Simulation summary

According to PBEsol, Cs4IrO4 [C2/m] has a cell volume per atom of 24.0 Å³ per atom.
At the BEEF-vdW level, Co on the Ni site in MoNiAl10 [R-3] (site fraction 1/4) shows a near-Fermi-level density of states (DOS, window half-width ≈ 0.4 eV) of 0.495 states/eV per atom.
At the r2SCAN+D3(BJ) level, P substituting for S (next to 1 Zn) in Zn2In2S5 [R3m] (1 in 20) shows a lattice parameter along the a axis of 3.848 Å, a unit-cell edge length c of 45.90 Å, an average distance from the dopant site to its nearest neighbor of 2.243 Å and a volume change per atom of 0.283 %.
At the LDA level, CrB-type MnB shows a magnetization M of 0.81 Bohr magnetons per atom. In experiments on it, the saturation moment per atom is 0.77 μB (10 K, vibrating-sample magnetometry).
According to HISS, Ti3In [P4/mmm] has a near-Fermi-level density of states (DOS, window half-width ≈ 0.4 eV) of 0.601 states/eV per atom.
According to r2SCAN+rVV10, Mn3Ir2Pt10Ga [P4mm] (middle impurity pair) (remark: doubtful: it includes the strain energy of another functional's geometry) has a pair interaction energy E_int (negative values indicate attraction) of 0.161 eV.
At the LDA level, a (10-10) slab of IrGa2 [P-62m] (12.3 Å slab) (remark: doubtful: it includes the strain energy of another functional's geometry) shows a specific surface energy of 1.69 J/m2.
According to HSE06, a (10-11) slab of MgZn2N2 [P-3m1] (7.7 Å slab) has a theoretical energy gap of 1.44 eV.
According to r2SCAN, a (110) slab of RuRh2Ga3 [P4/mmm] (8.5 Å slab) has a specific surface energy of 1.70 J/m2.
At the rVV10 level, NbPt3S8 [P-3m1] shows a single-crystal elastic constant C33 of 36.47 GPa, a single-crystal elastic constant C44 of 16.48 GPa, a frequency of the highest optical mode at Γ in the computed cell of 328.4 cm⁻¹ and a Poisson's ratio from the Hill-averaged bulk and shear moduli of 0.291.
According to HSE06, a neutral vacant Pd site (site 3 of 4) in MgHf2Pd9 [P4/mmm] (24 atoms per supercell) has a near-Fermi-level density of states (DOS, window half-width ≈ 0.4 eV) of 0.243 states/eV per atom.
At the vdW-DF2 level, Te on the Al site in chalcopyrite CuAlSe2 (site fraction 1/8) (remark: doubtful: it includes the strain energy of another functional's geometry) shows a substitutional energy of 3.97 eV.
At the r2SCAN+rVV10 level, a neutral vacant In site (site 2 of 3) in ScIn6GaN8 [C2/m] (32 atoms per supercell) shows a total spin moment m_s of the cell of 3 Bohr magnetons and a highest spin moment of any atom of 0.421 Bohr magnetons.
At the rev-vdW-DF2 level, S on the F site in PtAgF6 [R-3] (site fraction 1/24) shows a near-Fermi-level density of states (DOS, window half-width ≈ 0.4 eV) of 0.619 states/eV per atom.
According to r2SCAN+rVV10, H3OBr [R3m] (remark: doubtful: it relaxed to a cell whose proportions differ from the given one's by over 8%) has an electron effective mass of 0.35 m_e.
According to r2SCAN, the (100) surface of Mg2ScCu [I4/mmm] (4.5 Å film) has a near-Fermi-level density of states (DOS, window half-width ≈ 0.2 eV) of 0.758 states/eV per atom.